Calculated properties

Crystal  Symmetry  Case  Functional  Remark  Result  lab value
Cs3TaO8  I-42m  -1.5% biaxial strain in the (110) plane  DFT-r2SCAN  doubtful  directional harmonic mean hole mass ⟨1/mh*⟩⁻¹ 4.728 m0  -
hexagonal ZnTe  P63mc  -1% [0001] uniaxial strain  DFT-PBEsol  -  mean ε_trans 0.236 %  -
C40 TaGe2  -  +3% [0001] uniaxial strain  DFT-PBEsol  -  lattice constant a 4.917 Å; unit-cell parameter c 6.941 Å; ρ_calc 11.18 g/cm^3; mean nearest-neighbour distance 2.709 Å; shortest center-to-vertex distance in the Ta coordination polyhedron 2.719 Å; d_max from Ta to its first coordination shell 2.857 Å  unstrained TaGe2 (CrSi2 type, P6222): a = 4.958, c = 6.751 Å, density 11.28 g/cm³ (pycnometric)
orthorhombic CdZnP4  F222  -  vdW-DF-cx  -  average volume per atom 20 Å³/atom  -
cubic Nb3Sb  Pm-3n  -  DFT-PBEsol  -  average volume per atom 18 Å³/atom  volume 18.19 Å³/atom (diffraction)
rhombohedral ScGaN2  R-3m  biaxially strained by +1% in the (0001) plane, cell otherwise fixed  DFT-PBE  -  E_strained − E_unstrained 3.213 meV per atom; average in-plane stress (σxx + σyy)/2 (tensile > 0) 4.969 GPa  -
rhombohedral GaAlSb2  R3m  -4.5% [11-20] uniaxial strain  DFT-PBE  doubtful: the gap is so narrow that the bands may be inverted  average electron effective mass 0.04 m0  -
MgZnO2  Pc  -  DFT-PBEsol  -  smallest separation between any zinc atom and another atom 1.969 Å  -
monoclinic CaZrO3  Cm  biaxially strained by -2.4% in the (010) plane, cell otherwise fixed  DFT-r2SCAN  -  mean nearest-neighbour distance 2.075 Å; shortest center-to-vertex distance in the Zr coordination polyhedron 1.927 Å; d_max from Zr to its first coordination shell 2.259 Å  -
monoclinic RuNiGeSi  P21/m  biaxially strained by +4.5% in the (010) plane, cell otherwise fixed  DFT-PBE  -  mean nearest-neighbour distance 2.446 Å; shortest center-to-vertex distance in the Ge coordination polyhedron 2.516 Å; d_max from Ge to its first coordination shell 3.096 Å  -
stishovite (SiO2)  P42/mnm  -2.4% uniaxial strain along [110]  non-SCC DFTB (tight binding)  -  E_strained − E_unstrained 9.247 meV per atom; σ (uniaxial, tension positive) -17.01 GPa  -
tetragonal Fe4VC2Si  I4/mcm  -  DFT-PBE  -  magnetic moment per atom 0.4 Bohr magnetons per atom  -
CdI2-type FeBr2  -  -  DFT-PBE  -  magnetic moment per atom 1.3 Bohr magnetons per atom  saturation moment per atom 1.416 μB (in a saturating field, 4.2 K, magnetization above the metamagnetic transition at 3.15 T)
trigonal WHfS3Se  P3m1  -  DFT (LDA)  doubtful  density of states within about 0.2 eV of the Fermi energy 0.203 states/eV per atom  -
Ge2PBr  -  free-standing 2D crystal  DFT-PBEsol  without LO-TO splitting  highest optical phonon frequency at Γ 373 1/cm  -
PbPdO2  Imma  -  revTPSS  doubtful: it includes the strain energy of another functional's geometry  ΔEf -0.8 eV/atom  -